DFT results

Within HSE12s, the (10-10) facet of AlAu5 (space group P-62m, no. 189) (8.6 Å film) (remark: doubtful: it includes the strain energy of another functional's geometry) is found to have a surface energy of 1.0 J/m2.
Within WC, T′-CuLa2O4 (remark: doubtful: the average over energy may be far from the value at the Fermi level itself, and can even change the other way) is found to have a density of states within about 0.4 eV of the Fermi level of 0.263 states/eV per atom.
N on the C site (site 2 of 2) in Si4C3Ge (space group Pmm2, no. 25) (1 in 12) was studied in SevenNet-0 (machine-learned potential), where its substitution energy equals -1.0 eV.
Within OFR2, Ti2Ni (space group Fd-3m) is found to have a density of states within about 0.4 eV of the Fermi level of 1.329 states/eV per atom.
Within r2SCAN+D3(BJ)-ATM, neutral Nb on the Pt site (next to 3 Nb and 9 Pt) in Pt7Nb (space group C2/m, no. 12) (32-atom cell, Pt-rich) is found to have a formation energy of 2.5 eV.
Within r2SCAN+D3(BJ), Ti2Al2BaO8 (space group P-3, no. 147) (remark: doubtful) is found to have a hole mass (harmonic mean over directions) of 3.780 m_e.
Ag on the Pd site (next to 2 Mn, 2 Ni and 8 Pd) in NiPd6Mn (space group P4/mmm, no. 123) (1 in 24) was studied in PET-OMat-S (machine-learned potential), where its substitution energy equals 0.3 eV.
Hf on the Ti site (6-fold site) in Ti2ScLiO6 (space group R3, no. 146) (1 in 8) was studied in GGA-PBEsol, where its substitution energy equals -0.9 eV.
Sb on the Se site in 2H-TaSe2 (space group P63/mmc, no. 194) (25% Sb) was studied in r2SCAN+D3(BJ), where its lattice constant a equals 3.369 Å, its lattice constant c equals 13.72 Å, its mean distance from the doped site to its 3 nearest neighbours equals 2.977 Å and its change in volume per atom equals 1.019 %.
Within HSE06, the (101) surface of Hf4CoBi2 (space group I4/mcm) (11.5 Å film) (remark: doubtful: it includes the strain energy of another functional's geometry) is found to have a surface energy of 1.5 J/m2.
Within r²SCAN, the (101) facet of Pb2AlTi5 (space group I4/mcm, no. 140) (11.6 Å film) is found to have a surface energy of 1.6 J/m2.
Within r²SCAN, the (100) surface of ThAsS (space group P4/nmm) (9.9 Å film) is found to have a mean distance to the nearest neighbour of 2.834 Å, a distance between the film's outermost nuclei of 8.620 Å and a shortest distance between two atoms of 2.748 Å.
A (100) slab of PdMnYSi2 (about 8 Å thick, with Cu for the outermost Mn) was studied in PBEsol+DMFT, where its largest lasting moment of a d shell in the paramagnet equals 2.673 μB and its largest instantaneous moment of a d shell equals 3.055 μB.
Within r²SCAN, Bi on the Sb site (3-fold site) in Mg2Ra3Sb4 (space group C2/m, no. 12) (1 in 16) is found to have a substitution energy of 0.4 eV.
Within r²SCAN, a neutral missing S atom in Hg3STe2 (space group Cm, no. 8) (36-atom cell) is found to have a mean outward shift of the defect site's first shell of neighbours of -0.264 Å and a largest shift of a host atom of 1.245 Å.
A neutral Au-on-Sc antisite (8-fold site) in Sc3Pt2Au (space group P4/mmm) (24-atom cell, from the pure elements) was studied in OFR2 (remark: doubtful: it includes the strain energy of another functional's geometry), where its formation energy equals 1.3 eV.
NiCu3Zn2Se8 (space group Imm2, no. 44) was studied in GGA-PBEsol, where its volume equals 19 Å³/atom.
Within GGA-PBEsol, Gd on the Zr site in ZrO2 (space group P42/nmc, no. 137) (1 in 8) is found to have a net spin moment of the cell of 6 μB and a largest spin moment on one atom of 6.726 μB.
A neutral O vacancy (site 6 of 6) in SrBiNO5 (space group P1) (32-atom cell) was studied in GGA-PBEsol, where its calculated widest gap near the Fermi level equals 2.083 eV and its calculated gap between filled and empty levels equals 2.083 eV.
Within PET-OMat-S (machine-learned potential), neutral Cd on the Ag site in CdAg3RbC6N6 (space group P312, no. 149) (34-atom cell, from the pure elements) (remark: doubtful: it relaxed to a cell whose proportions differ from the given one's by over 8%) is found to have a formation energy of 0.4 eV.
Within HISS, a 2D slab of MnMg2Cl6 (space group C2/m, no. 12) (1 layer) is found to have a calculated band gap of 6.0 eV.
A 2D slab of ordered In0.5Ga0.5S (space group Cm, no. 8) (3 layers) was studied in HSE06+D3, where its cleavage energy equals 0.3 J/m2.
Within PET-OMat-S (machine-learned potential), CrB (space group Cmcm, no. 63) is found to have a volume of 8 Å³/atom. In the lab, it shows a volume of 8.55 Å³/atom (diffraction).
Nb on the Cr site in Ir3Cr (space group Pm-3m, no. 221) (1 in 8) was studied in PBEsol+DMFT, where its largest lasting moment of a d shell in the paramagnet equals 1.291 μB and its largest instantaneous moment of a d shell equals 2.379 μB.